Simulation summary

We ran DFT (PBE) on 2H-CuInO2 in P63/mmc (remark: doubtful: the gap is so narrow that the bands may be inverted) and found that its electron effective mass is 0.47 m_e. We ran PET-OMAD-S (machine-learned potential) on NaInO$_{2}$ in R$\bar{3}$m, #166 (remark: without LO-TO splitting) and found that its highest zone-center phonon is 466 cm-1. We ran PET-MAD-S 1.6 (machine-learned potential) on NbMo$_{3}$ in P4/mmm, #123 and found that its elastic constant C44 is 67.51 GPa, its Poisson's ratio (Hill average) is 0.294, its longitudinal speed of sound in a polycrystal is 5.217 km/s, its transverse speed of sound in a polycrystal is 2.820 km/s and its elastic Debye temperature is 370.2 K. We ran GLLB-SC on α-KHF2 in I4/mcm (at 8 GPa) and found that its calculated smallest direct gap is 13.98 eV. When omega-Ti (+0.5% [1$\bar{1}$00] uniaxial strain) is calculated with EAM (force field), the volume is 18.1 Å³/atom. In the lab, unstrained Ti (P63/mmc) shows a volume of 17.64 Å³/atom (diffraction). We ran DFT (PBEsol) on shandite-type Ni$_{3}$Sn$_{2}$S$_{2}$ (under an applied pressure of 5 GPa) and found that its calculated band gap is 0.00 eV. Experiment gives Ni3Sn2S2 (R-3m) at ambient pressure a band gap of 0 eV (metallic, no gap). When 3R-CaSi$_{2}$ in R$\bar{3}$m, #166 is calculated with DFT (PBEsol), the resistivity times mean free path, ρλ (in the basal plane) is 39.14 10⁻¹⁶ Ω m² and the resistivity times mean free path, ρλ (along c) is 35.65 10⁻¹⁶ Ω m². When CV$_{2}$ in P$\bar{3}$m1, #164 is calculated with DFT-LDA, the calculated band gap is 0.00 eV. As measured, VC0.5 (alloy, orthorhombic, Pbcn) has a band gap of 0 eV (a metal, no gap).